Simulation summary

hexagonal Gd-Ni compound Gd$_{5}$Ni$_{3}$ [P6$_{3}$/mcm] by r2SCAN → largest atomic moment 7.26 μB, magnetisation 2.42 T, size of the spin polarisation at Fermi level 31 %, lead of parallel spins over the best other order 19 meV per magnetic atom
threefold oxygen vacancy next to the dopant in La-doped HfO$_{2}$ at Δμ(O) = −4.5 eV by VASP (HSE06 single points, Freysoldt) → relaxation energy of the first electron 1.05 eV, optical depth of the first electron 3.02 eV, binding energy 1.15 eV
orthorhombic potassium sodium molybdenum oxide KNaMoO$_{4}$ [Pnma] by r2SCAN → energy of formation -2.23 eV/atom
PtInSi [R-3m], (0001) surface by PET-MAD, on a structure that it relaxed and DFT didn't → adsorption energy of COOH by a learned potential, which relaxed the structure -0.62 eV, adsorption energy of HCOO by a learned potential, which relaxed the structure -1.80 eV, adsorption energy of COOH less that of HCOO by a learned potential, which relaxed the structure 1.19 eV
Ga-doped Si (3.5×10¹³ cm⁻³) under +0.42% strain by effective-mass theory with HSE06 parameters and dopant level (remark: the next with an even envelope) → splitting to the next level 30.8 meV
4H-SiC crystal grown at 2200 °C (anion share 0.9) with Al incorporated at 10^20.7 cm⁻³ by our DFT code (r²SCAN) (remark: in holes, at the solubility limit) → log10 of the doping limit per cm³ 20.64
monoclinic cesium palladium bromide CsPdBr$_{3}$ [P2$_{1}$/c] by HSE06 → calculated band gap 2.48 eV
PtGe2 [Pnnm], (101) surface by r²SCAN+rVV10 → work function 4.79 eV
triclinic Tl$_{2}$AlTeI$_{3}$ [P$\bar{1}$], (0 1 0) face by r²SCAN+rVV10 → semilocal electron affinity 3.22 eV, semilocal ionisation energy 5.26 eV
cubic ordered AgBr$_{0.25}$Cl$_{0.75}$ [Pm$\bar{3}$m], ion: Ag, by: vacancy by the learned potential PET-MAD (on structures that it relaxed and DFT didn't) → migration barrier for Ag by vacancies, by a learned potential 0.26 eV, migration barrier for Ag by vacancies in all three directions, by a learned potential 0.26 eV
trigonal Pt-In compound Pt$_{2}$In$_{3}$ [P$\bar{3}$m1], (11$\bar{2}$0) face by r²SCAN+rVV10 → work function 4.65 eV
hexagonal cerium gold antimonide CeAuSb [P6$_{3}$/mmc] by r²SCAN+rVV10 → largest atomic moment 1.24 μB, magnetisation 0.24 T, size of the spin polarisation at Fermi level 22 %, lead of parallel spins over the best other order 16 meV per magnetic atom
cubic perovskite SrMnO$_{3}$ by r²SCAN+U → calculated least direct gap 0.83 eV; vs lab value: SrMnO3 (4H hexagonal perovskite, P63/mmc): band gap = 2.5 eV (film, UV-Vis transmission)
orthorhombic calcium yttrium platinum silicide Ca$_{4}$Y$_{6}$Pt$_{7}$Si$_{3}$ [Amm2] by r²SCAN+rVV10 → calculated band gap 0.00 eV
ZnBeS2 [Pmc21], no spin by r²SCAN+rVV10 → energy of formation -1.06 eV/atom
cubic actinium indium telluride AcInTe$_{2}$ [Fm$\bar{3}$m], (1 1 1) face, differently terminated by r²SCAN+rVV10 → surface energy 0.51 J/m2
trigonal lithium hafnium nitride Li$_{2}$HfN$_{2}$ [P$\bar{3}$m1] by HSE06 → calculated least direct gap 3.86 eV
PrGaGe [I41md] by r2SCAN → volume 22.5 Å³/atom
chalcopyrite ZnSiAs$_{2}$ by HSE06 → net moment 0.00 μB/atom
tetragonal Tl$_{4}$SiO$_{4}$ [I$\bar{4}$] by r2SCAN → volume 22.2 Å³/atom
Sc2RuTl [P4/mmm] by r²SCAN+rVV10 → calculated band gap 0.00 eV
diamond (C) containing 10^19.4 B atoms/cm³, synthesized in 10^−3 bar of hydrogen at 1700 °C and subsequently heat-treated at 575 °C by HSE (25% exact exchange, 33% in cubic BN) defect energies in mass action (remark: hydrogen from H2 or its compound with the anion, whichever gives it the lower chemical potential; an upper limit) → log10 of the compensating charge per cm³ 12
ZrN/2.3 nm HfO$_{2}$/0.7 nm SiO$_{2}$ (cap plane: 2 Al, O-plane vacancies: 3, contact-plane vacancies: 4, 2nd plane: 2 O) by PBEsol interface lineup with HSE06 oxide band edges → effective work function 4.54 eV
BN: monolayer hexagonal BN with 2 O added, and 1 B and 2 N removed, structure 708622 by r2SCAN → energy from the start -3.07 eV